First-principles data

MgGeO₃ (magnesium metagermanate) (space group C2/m), (100) slab, 6.2 Å thick film | MACE-MPA-0 (machine-learned potential) | surface energy 0.27 J/m2
double perovskite BYNO, (110) slab, 11.9 Å thick film | r2SCAN | surface energy 1.39 J/m2
YScSi₂O₇ (space group C2), aluminum substituting for silicon (Al_{Si}), on 1 of 6 sublattice sites | PBEsol | net spin moment of the cell 1 μB | largest spin moment on one atom 0.337 μB
Hf2S2SeTe (space group P3m1) | rVV10 (remark: doubtful) | density of states within about 0.4 eV of the Fermi level 0.210 states/eV per atom
SnSSe (space group P3m1), neutral selenium monovacancy (V_{Se}) (site 1 of 4), supercell size: 36 atoms | PBE+D3 | calculated widest gap near the Fermi level 0.333 eV | calculated gap between filled and empty levels 0.333 eV; vs observed: SnSSe (alloy, P-3m1): band gap = 1.59 eV (nanostructure, diffuse reflectance)
In₂AlGaO₆ (space group R3) | PBE | density 6.226 g/cm³ | mean distance to the nearest neighbour 1.996 Å | lattice constant a 5.290 Å | lattice constant c 13.94 Å | mean distance from Al to its 6 nearest neighbours 1.966 Å | mean distance from Ga to its 6 nearest neighbours 2.063 Å
TaSTe (space group R3m), sheet, 3-layer-thick film | PBE+D3(BJ) | cleavage energy 0.66 J/m2
PbSn₂O₃ (space group P2₁/m), bismuth substituting for tin (Bi_{Sn}) (site 2 of 2), on 1 of 8 sublattice sites | MACE-MPA-0 (machine-learned potential) (remark: doubtful: it includes the strain energy of another functional's geometry) | substitution energy 1.03 eV
ThGe₂ (thorium digermanide) (space group I4₁/amd), (110) slab, 4.3 Å thick film | PBEsol | density of states within about 0.2 eV of the Fermi level 0.770 states/eV per atom
4H-SnS2 (space group P63mc), sheet, 2 layers | LDA | ionization energy 6.82 eV; vs observed: SnS2 (P-3m1): ionisation energy = 6.44 eV (single crystal, 300 K, slight surface contamination, possible band bending, XPS)
CaCdCl₄ (space group C2/m) | PBE+D3 | mean electron effective mass 0.48 m_e
Co₃PdGe₄ (space group C2/m), (100) slab, 5.8 Å thick film | PBE | work function 4.53 eV
Mg (space group Cmcm) | PBE | density of states within about 0.4 eV of the Fermi level 0.412 states/eV per atom | Drude plasma energy (mean over directions) 7.690 eV | resistivity times mean free path, ρλ (mean over directions) 9.698 10⁻¹⁶ Ω m²
brucite-type H₂FeO₂, sheet, number of layers: 1 | rev-vdW-DF2 | work function 2.05 eV
TaSi2, (0001) film, about 9 Å thick, with Al for the outermost Si | PBEsol | work function 4.25 eV
Ti₃C₂Si MAX phase, neutral silicon monovacancy (V_{Si}), 48-atom host supercell, chemical potentials taken from the elemental phases | LDA (remark: doubtful: it includes the strain energy of another functional's geometry) | formation energy 2.52 eV
Fe₃Co (space group Cmmm), (010) slab, 4.0 Å thick film | PBEsol (remark: doubtful) | density of states within about 0.2 eV of the Fermi level 0.975 states/eV per atom
CaSb2 (space group P21/m) | PBEsol | density of states within about 0.4 eV of the Fermi level 0.294 states/eV per atom
TiVMo₂S₈ (space group P-1) | rVV10 | mean distance from Ti to its 6 nearest neighbours 2.431 Å
Cs₃AlF₆ (cesium hexafluoroaluminate) (space group Fm-3m), hydrogen substituting for fluorine (H_{F}), on 1 of 24 sublattice sites | PBE | substitution energy 4.91 eV
CoNiSi4 (space group P4/mmm), neutral Ni vacancy, 24-atom cell, from the pure elements | PBEsol | formation energy 2.72 eV
WMo₂ReSe₈ (space group Pmm2) | PBE+D3(BJ) | volume 19.7 Å³/atom
wurtzite SiGe (space group P63mc), (11-20) surface, 9.8 Å film, hydrogen-capped | HSE06@PBE | calculated band gap 1.93 eV; vs observed: Si0.5Ge0.5 (alloy, amorphous): optical gap = 1.43 eV (film, hydrogenated a-Si,Ge:H, about 50 at.% Ge, magnetron sputtered, Tauc plot)
wurtzite BeO (space group P63mc), (11-20) surface, 10.8 Å film | PBE0@PBE | electron affinity 0.69 eV; vs observed: BeO (P63mc): electron affinity = 1.5 eV